Simulation summary

Crystal & Method & Compression modulus [GPa] & experiment \\
\hline
quartz-type AlAsO$_4$ & r2SCAN+rVV10 & 38 & bulk modulus 36 GPa (low-quartz type, single crystal, single-crystal X-ray diffraction in diamond-anvil cell) \\